Crystal & Space group & Case & Functional & Remark & Result & expt. \\
\hline
Ag₀.₂₃₃Cu₀.₇₆₇AlO₂ & #166 & random solid solution & r²SCAN & - & alloy formation energy relative to the end members 11.0 meV per atom; Ω (regular solution model) 0.245 eV per shared site; theoretical density 5.44 g/cc; excess volume relative to Vegard's law 0.0 % & - \\
double perovskite Sr₂DyNbO₆ & - & titanium replacing niobium & r²SCAN with HSE06 band edges & further charges may be stable & FWHM at 300 K of the luminescence from electron capture by a centre of charge 0 0.68 eV & - \\
2H-silver cobaltite & #194 & interstitial cobalt & r²SCAN with HSE06 band edges & further charges may be stable & N_unpaired (q = +2) 3; N_unpaired (q = +1) 4; N_unpaired (q = 0) 5 & - \\
AgCuCdSnSe₄ (101) surface & #82 & outermost layer a half layer of Cu, subsurface Se and Cd and, on the other side, outermost layer a half layer of Cu, subsurface Se and Ag & r²SCAN+rVV10 & - & surface energy γ̄ (mean of top and bottom surfaces) 0.50 J m-2; directionally averaged mean tensile surface stress f 0.0 N/m & - \\
NaZnP & #129 & promethium replacing sodium, defect formation energy minimized over growth conditions & r²SCAN with HSE06 band edges & further charges may be stable & formation energy with the Fermi level at midgap 1.85 eV & - \\
GeSiS₃ & #14 & phosphorus replacing silicon & DD-RSH-CAM & - & trap level Et − Ev (+/-) 1.96 eV; trap depth Ec − Et (+/-) 1.31 eV & - \\
CsCdAsSe3 & P21/c & Er on Cd's site & r²SCAN+rVV10 with HSE06 band edges & - & zero-phonon line for hole capture in charge state -1 1.50 eV; lattice reorganization energy λ (h⁺ capture, initial q = -1) 0.53 eV; mean phonon energy Eph for capture of a hole by the -1 charge state 16 meV; Huang–Rhys factor (lower bound) for hole capture in the -1 charge state 32.7; classical activation energy for non-radiative capture of a hole by the defect with charge -1 0.44 eV; free-to-bound emission peak (radiative hole capture, initial q = -1) 0.97 eV & - \\
ZrSnS3 & Pnma & Zr on Sn's site & HSE & - & trap level Et − Ev (2+/+) 1.05 eV; trap depth Ec − Et (2+/+) 0.47 eV & - \\
NiAs-type aluminum monophosphide (112̄0) surface & #194 & outermost layer AlP, subsurface AlP & r²SCAN & - & isotropic surface stress f (tensile positive) -0.3 N/m & - \\
orthorhombic cobalt diselenide (110) surface & #58 & outermost layer Se, subsurface Se and, on the other side, outermost layer Se, subsurface 2 Co & r²SCAN & - & surface energy γ̄ (mean of top and bottom surfaces) 0.61 J m-2; directionally averaged mean tensile surface stress f 2.6 N/m & - \\
baddeleyite-type scandium oxide fluoride (001) surface & - & outermost layer O, subsurface F & r²SCAN & - & vertical relaxation of surface oxygen (negative towards the centre of the slab) -0.11 Å & - \\
BaGeTeO₆ & #149 & barium vacancy & r²SCAN with HSE06 band edges & - & trap level Et − Ev (4+/3+) 0.67 eV; trap depth Ec − Et (4+/3+) 4.36 eV; trap level Et − Ev (-/2-) 1.94 eV; trap depth Ec − Et (-/2-) 3.08 eV & - \\
La₃Cu₂Sn₂ (101) surface & #71 & outermost layer a half layer of La, subsurface La and Sn & r²SCAN & - & surface energy per unit area 1.05 J m-2 & - \\
ordered Hf₀.₅Zr₀.₅O₂ & #7 & complex formed by yttrium replacing hafnium and scandium replacing hafnium, ordered alloy structure & HSE & - & association energy for Sc_{Hf} (q = 0) + Y_{Hf} (q = 0) ⇌ (Sc_{Hf}-Y_{Hf}) (q = 0) (energy released on pairing) 0.56 eV; association energy for Sc_{Hf} (q = -1) + Y_{Hf} (q = -1) ⇌ (Sc_{Hf}-Y_{Hf}) (q = -2) (energy released on pairing) -0.14 eV & - \\
BeGeN₂ & #33 & beryllium vacancy & r²SCAN with HSE06 band edges & further charges may be stable & N_unpaired (q = +3) 1; N_unpaired (q = +2) 0.00; N_unpaired (q = +1) 3; N_unpaired (q = 0) 2; N_unpaired (q = -1) 1; N_unpaired (q = -2) 0.00 & - \\
strontium iron rhenium oxide & #12 & - & r²SCAN+U & - & enthalpy of formation -2.49 eV per atom & - \\
Tm₂ReB₆ (100) surface & #55 & outermost layer B, subsurface a half layer of B and Tm & r²SCAN & - & workfunction 4.14 eV & - \\
CuTiPSe5 & P-1 & Al on Ti's site, site 2i at 0.23 0.5 0.5, in the growth that favours it most & r²SCAN+rVV10 with HSE06 band edges & further charges may be stable & formation energy in the 0 charge state with the Fermi level at the valence band maximum 0.53 eV; formation energy in the -1 charge state with the Fermi level at the valence band maximum 0.79 eV & - \\
sodalite-type Mg₄P₆N₁₂S & - & aluminum replacing magnesium & r²SCAN with HSE06 band edges & - & trap level Et − Ev (+/-) 5.33 eV; trap depth Ec − Et (+/-) 1.03 eV; trap level Et − Ev (-/3-) 6.26 eV; trap depth Ec − Et (-/3-) 0.10 eV & - \\
In₂SnSe (101) surface & #122 & outermost layer a half layer of In, subsurface Se, In and Sn & r²SCAN+rVV10 & - & isotropic surface stress f (tensile positive) 0.9 N/m & - \\
thallium bismuth disulfide & #166 & bismuth vacancy, defect formation energy minimized over growth conditions & r²SCAN+rVV10 with HSE06 band edges & further charges may be stable & formation energy with the Fermi level at midgap 0.49 eV & - \\
MgZnSe2 & Pmc21 & (010) surface, ending in ZnSe over MgSe & r²SCAN+rVV10 & - & vertical relaxation of surface zinc (negative towards the centre of the slab) -0.58 Å; vertical relaxation of surface selenium (negative towards the centre of the slab) 0.17 Å & - \\
Si₂(CN₂)N₂ & #41 & interstitial tungsten, assuming phase equilibrium with the bulk decomposition products & r²SCAN with HSE06 band edges & further charges may be stable & formation energy with the Fermi level at midgap 4.96 eV & - \\
HfTi₂Ni₄Sb₄ (101) surface & #121 & outermost layer Ni, subsurface TiSb, from the bulk band edges & HSE & - & ionization energy 4.69 eV & - \\
Pt₀.₅Pd₀.₅S & #84 & random solid solution & r²SCAN & - & mean first-shell distance R for Pt–S pairs 2.34 Å; mean first-shell distance R for Pd–S pairs 2.35 Å & - \\
Ti₀.₂₅Hf₀.₇₅B₂ & #191 & random solid solution & r²SCAN & - & mean first-shell distance R for Ti–B pairs 2.46 Å; mean first-shell distance R for Hf–B pairs 2.49 Å & - \\
AgAuF4 & I4/mcm & (112) surface, ending in F over 2 F & r²SCAN & - & vertical relaxation of surface fluorine (negative towards the centre of the slab) -0.02 Å & - \\
In7AlP8 & F-43m & interstitial H & r²SCAN+rVV10 with HSE06 band edges & - & trap level Et − Ev (+/-) 1.14 eV; trap depth Ec − Et (+/-) 0.56 eV & - \\
copper(II) hexafluoroantimonate (010) surface & #2 & outermost layer 2 F (out of 6 F), subsurface Sb, 4 F (out of 6 F) and Cu, from the bulk band edges & r²SCAN+rVV10 & - & ionization energy 9.56 eV & - \\
ordered In₀.₅Al₀.₅P & #115 & - & r²SCAN & - & calculated band gap 1.91 eV & In0.5Al0.5P (alloy, F-43m): smallest direct gap = 2.69 eV (film, 5 K) \\
Bi₃InS₆ (110) surface & #36 & outermost layer S, subsurface Bi, from the bulk band edges & r²SCAN+rVV10 & - & ionization energy 6.11 eV & - \\
V₃S & #133 & In as a dilute alloying solute & r²SCAN & it replaces S; with a chemical potential of -2.64 eV for the replaced atom & solution energy relative to the elemental solute 1.78 eV & - \\